rigid-ion Morse (force field) run on MgZn4O5 in R3m, no. 160 finished: c44 = 31.43 GPa
MACE-MPA-0 (machine-learned potential) run on Nb4IrCu3 in P4/mmm, no. 123 finished: c44 = 93.19 GPa
SevenNet-l3i5 (machine-learned potential) run on HfSnGe2O8 in I-4, no. 82 finished: c44 = 43.11 GPa, polycrystalline Poisson's ratio ν (Hill average) = 0.351, isotropic aggregate VP = 6.151 km/s, transverse elastic wave velocity in the polycrystal = 2.944 km/s, Debye temperature from elastic constants = 447.3 K
RPBE run on B2 RuTi in Pm-3m, no. 221 finished: c44 = 83.42 GPa, polycrystalline Poisson's ratio ν (Hill average) = 0.283, isotropic aggregate VP = 6.427 km/s, transverse elastic wave velocity in the polycrystal = 3.537 km/s, Debye temperature from elastic constants = 477.1 K
PET-MAD-S 1.6 (machine-learned potential) run on HfNb3N4 in R-3m, no. 166 finished: c44 = 163.7 GPa
PET-OMat-S (machine-learned potential) run on PtCuTe2 in P4/mmm finished: c44 = 8.92 GPa, polycrystalline Poisson's ratio ν (Hill average) = 0.404
AM05 run on CaF2-type NiSi2 finished: c44 = 79.45 GPa, polycrystalline Poisson's ratio ν (Hill average) = 0.350, isotropic aggregate VP = 6.921 km/s, transverse elastic wave velocity in the polycrystal = 3.328 km/s, Debye temperature from elastic constants = 474.2 K
MACE-MPA-0 (machine-learned potential) run on In3ScO6 in R3 finished: c44 = 63.55 GPa, polycrystalline Poisson's ratio ν (Hill average) = 0.318, isotropic aggregate VP = 6.239 km/s, transverse elastic wave velocity in the polycrystal = 3.224 km/s, Debye temperature from elastic constants = 457.9 K
PET-OMat-S (machine-learned potential) run on Al2MnAg in P4/mmm, no. 123 finished: c44 = 50.80 GPa, polycrystalline Poisson's ratio ν (Hill average) = 0.276, isotropic aggregate VP = 5.542 km/s, transverse elastic wave velocity in the polycrystal = 3.084 km/s, Debye temperature from elastic constants = 416.2 K
GFN1-xTB (tight binding) run on wurtzite InN in P63mc finished: c44 = 22.90 GPa, polycrystalline Poisson's ratio ν (Hill average) = 0.335, Vickers hardness predicted by an empirical model = 4.310 GPa, isotropic aggregate VP = 4.324 km/s, transverse elastic wave velocity in the polycrystal = 2.156 km/s, Debye temperature from elastic constants = 277.8 K; vs expt.: Vickers hardness 11.2 GPa, Debye temperature 660 K (calorimetric, fit over narrow temperature range, heat capacity Debye fit); InN (P63mc): C44 55 GPa (film, grazing-incidence inelastic x-ray scattering)
SevenNet-0 (machine-learned potential) run on LuBiAl2O6 in P4/mmm, no. 123 finished: c44 = 111.8 GPa, polycrystalline Poisson's ratio ν (Hill average) = 0.281, isotropic aggregate VP = 6.457 km/s, transverse elastic wave velocity in the polycrystal = 3.566 km/s, Debye temperature from elastic constants = 542.1 K
PET-OMat-S (machine-learned potential) run on Li2FeP2Te6 in P312, no. 149 finished: c44 = 5.48 GPa, polycrystalline Poisson's ratio ν (Hill average) = 0.274, isotropic aggregate VP = 2.807 km/s, transverse elastic wave velocity in the polycrystal = 1.566 km/s, Debye temperature from elastic constants = 173.7 K
MACE-MPA-0 (machine-learned potential) run on IrCo2 in P-3m1, no. 164 (remark: not the ground state) finished: c44 = 114.2 GPa, polycrystalline Poisson's ratio ν (Hill average) = 0.274, isotropic aggregate VP = 5.653 km/s, transverse elastic wave velocity in the polycrystal = 3.152 km/s, Debye temperature from elastic constants = 450.9 K
EAM (force field) run on Fe4CoPt2Ni in R3m, no. 160 finished: c44 = 62.62 GPa
DFT-PBE run on PdCd3 in Pm-3m, no. 221 finished: c44 = 37.80 GPa, polycrystalline Poisson's ratio ν (Hill average) = 0.370, isotropic aggregate VP = 3.464 km/s, transverse elastic wave velocity in the polycrystal = 1.571 km/s, Debye temperature from elastic constants = 196.7 K
PET-MAD-S 1.6 (machine-learned potential) run on Zr2Ta in P3m1 finished: c44 = 11.97 GPa
MACE-MPA-0 (machine-learned potential) run on In3Ga2P4As in R3m, no. 160 finished: c44 = 26.78 GPa, polycrystalline Poisson's ratio ν (Hill average) = 0.302, Vickers hardness predicted by an empirical model = 4.570 GPa, isotropic aggregate VP = 4.845 km/s, transverse elastic wave velocity in the polycrystal = 2.582 km/s, Debye temperature from elastic constants = 293.8 K
PET-OMat-S (machine-learned potential) run on Ca2TiMnO6 in P4/mmm, no. 123 (remark: not the ground state) finished: c44 = 92.10 GPa
PET-OMat-S (machine-learned potential) run on Sc2GaAlN4 in R3m finished: c44 = 107.8 GPa, polycrystalline Poisson's ratio ν (Hill average) = 0.247, isotropic aggregate VP = 8.682 km/s, transverse elastic wave velocity in the polycrystal = 5.035 km/s, Debye temperature from elastic constants = 764.0 K
PET-OMat-S (machine-learned potential) run on Na3AuCl4 in I4/mmm, no. 139 finished: c44 = 9.77 GPa, polycrystalline Poisson's ratio ν (Hill average) = 0.347, isotropic aggregate VP = 3.389 km/s, transverse elastic wave velocity in the polycrystal = 1.639 km/s, Debye temperature from elastic constants = 193.7 K
MACE-MPA-0 (machine-learned potential) run on Sb7As in R3m, no. 160 finished: c44 = 12.72 GPa, polycrystalline Poisson's ratio ν (Hill average) = 0.328, isotropic aggregate VP = 2.983 km/s, transverse elastic wave velocity in the polycrystal = 1.509 km/s, Debye temperature from elastic constants = 159.9 K
MACE-MPA-0 (machine-learned potential) run on Ca6GaN5 in P63/mcm, no. 193 finished: c44 = 12.88 GPa, polycrystalline Poisson's ratio ν (Hill average) = 0.329
SevenNet-l3i5 (machine-learned potential) run on LiCu2Zn in P4/mmm, no. 123 finished: c44 = 45.28 GPa, polycrystalline Poisson's ratio ν (Hill average) = 0.343, isotropic aggregate VP = 4.418 km/s, transverse elastic wave velocity in the polycrystal = 2.162 km/s, Debye temperature from elastic constants = 309.4 K
MACE-MPA-0 (machine-learned potential) run on Ba3CaSb2O in P4/mmm finished: c44 = 0.57 GPa, polycrystalline Poisson's ratio ν (Hill average) = 0.386
rev-vdW-DF2 run on MnBr2 in P-3m1, no. 164 (remark: not the ground state) finished: c44 = 6.16 GPa, largest on-site spin moment = 4.404 μB, polycrystalline Poisson's ratio ν (Hill average) = 0.279; vs expt.: ordered moment 5 μB (CdI2 type, for Mn)
PET-OMat-S (machine-learned potential) run on CoAgCu2 in R-3m, no. 166 finished: c44 = 35.75 GPa, polycrystalline Poisson's ratio ν (Hill average) = 0.350, isotropic aggregate VP = 4.545 km/s, transverse elastic wave velocity in the polycrystal = 2.185 km/s, Debye temperature from elastic constants = 309.2 K
PET-MAD-S 1.6 (machine-learned potential) run on BaCd2P2 in P-3m1, no. 164 finished: c44 = 27.42 GPa, polycrystalline Poisson's ratio ν (Hill average) = 0.256, isotropic aggregate VP = 4.179 km/s, transverse elastic wave velocity in the polycrystal = 2.394 km/s, Debye temperature from elastic constants = 268.2 K
PET-OMat-S (machine-learned potential) run on TiTaWCo9 in P3m1, no. 156 finished: c44 = 106.5 GPa, polycrystalline Poisson's ratio ν (Hill average) = 0.265, isotropic aggregate VP = 5.830 km/s, transverse elastic wave velocity in the polycrystal = 3.295 km/s, Debye temperature from elastic constants = 481.0 K
PET-MAD-S 1.6 (machine-learned potential) run on Hg5S3Se2 in R3m, no. 160 finished: c44 = 10.87 GPa
MACE-MPA-0 (machine-learned potential) run on Mn2Fe4CdPb in R-3m, no. 166 finished: c44 = 27.03 GPa, polycrystalline Poisson's ratio ν (Hill average) = 0.389, isotropic aggregate VP = 3.932 km/s, transverse elastic wave velocity in the polycrystal = 1.678 km/s, Debye temperature from elastic constants = 231.8 K
PBE+D4 run on NaCaIn3P4 in P-43m, no. 215 finished: c44 = 17.26 GPa, polycrystalline Poisson's ratio ν (Hill average) = 0.342, isotropic aggregate VP = 4.488 km/s, transverse elastic wave velocity in the polycrystal = 2.198 km/s, Debye temperature from elastic constants = 246.9 K
PET-MAD-S 1.6 (machine-learned potential) run on Cs3IBr2 in P-6m2, no. 187 finished: c44 = 7.40 GPa, polycrystalline Poisson's ratio ν (Hill average) = 0.316, isotropic aggregate VP = 2.101 km/s, transverse elastic wave velocity in the polycrystal = 1.089 km/s, Debye temperature from elastic constants = 97.54 K